Computed values

When CuNaTe (P63/mmc) is calculated with r2SCAN, the net spin moment is 0.00 μ_B/atom.
When Be3Cd4Si3O12Te (P-43n) is calculated with r2SCAN, the net spin moment is 0.00 μ_B/atom.
We ran r2SCAN+U+rVV10 on LiNbO3-type GaFeO3 and found that its net spin moment is 0.00 μ_B/atom. As measured, GaFeO3 (orthorhombic Pc2_1n, Pna21) has a saturation moment per atom of 0.09 μB (ceramic, 5 K, vibrating sample magnetometry).
When SnTi3O8 (P2) is calculated with r2SCAN+rVV10, the net spin moment is 0.00 μ_B/atom.
We ran r2SCAN on AuZn3 (Pm-3n) and found that its net spin moment is 0.00 μ_B/atom.
We ran r2SCAN on HfY2Ca2Si3O13 (P21/m) and found that its net spin moment is 0.00 μ_B/atom.
We ran r2SCAN on HfCuTe2 (P3m1) and found that its net spin moment is 0.00 μ_B/atom.
We ran r2SCAN+rVV10 on UNaCsS3 (Cmcm) and found that its net spin moment is 0.00 μ_B/atom.
We ran r2SCAN on Co11Sc3B4 (P6/mmm) (remark: the magnetic order is undecided) and found that its net spin moment is 0.58 μ_B/atom.
When Re2GaO6 (P-31m) is calculated with r2SCAN, the net spin moment is 0.00 μ_B/atom.
We ran r2SCAN on Ca2SiO4 (Pna21) and found that its net spin moment is 0.00 μ_B/atom.
When Li2SrCaGa2N4 (P-1) is calculated with PBE0, the net spin moment is 0.00 μ_B/atom.
When RhBiS (P213) is calculated with r2SCAN+rVV10, the net spin moment is 0.00 μ_B/atom.
When Co4NiTe10 (C2/m) is calculated with r2SCAN, the net spin moment is 0.00 μ_B/atom.
When BiAg2IClF3 (P-1) is calculated with HSE06, the net spin moment is 0.00 μ_B/atom.
We ran optB86b-vdW on SnGeTe2 (Pmn21) and found that its net spin moment is 0.00 μ_B/atom.
When AlCrO3 (R32) is calculated with HSE06, the net spin moment is 0.00 μ_B/atom.
When Nb3Co2NiSi3 (Pnma) is calculated with r2SCAN (remark: the magnetic order is undecided), the net spin moment is 0.06 μ_B/atom.
When CaO2 (I4/mmm) is calculated with r2SCAN, the net spin moment is 0.00 μ_B/atom.
We ran HSE06+D3 on W3PtCdSe12 (P312) and found that its net spin moment is 0.00 μ_B/atom.
When W3Na2S4 (R-3) is calculated with r2SCAN, the net spin moment is 0.00 μ_B/atom.
When RuRb2Br6 (Fm-3m) is calculated with r2SCAN+rVV10, the net spin moment is 0.00 μ_B/atom.
We ran HSE06 on Ta4Ni5O15 (P-3) and found that its net spin moment is 0.00 μ_B/atom.
When Gd8AgGa7O24 (P-1) is calculated with HSE06 (remark: the magnetic order is undecided), the net spin moment is 0.00 μ_B/atom.
When Pd3YBa2 (P-4m2) is calculated with r2SCAN, the net spin moment is 0.00 μ_B/atom.
We ran r2SCAN on B2CS (Pmc21) and found that its net spin moment is 0.00 μ_B/atom.
When CuAl2SnSiAs5 (Cm) is calculated with r2SCAN, the net spin moment is 0.00 μ_B/atom.
When Ti6Ru6OsAl (R-3) is calculated with r2SCAN, the net spin moment is 0.00 μ_B/atom.
We ran r2SCAN on TaZrN (P3m1) and found that its net spin moment is 0.00 μ_B/atom.
We ran r2SCAN on Ti2Si2AsTe (P4/nmm) and found that its net spin moment is 0.00 μ_B/atom.
When CdMg3Se4 (I-42m) is calculated with r2SCAN+rVV10, the net spin moment is 0.00 μ_B/atom.
When TaMnN2 (Cmcm) is calculated with r2SCAN, the net spin moment is 0.00 μ_B/atom.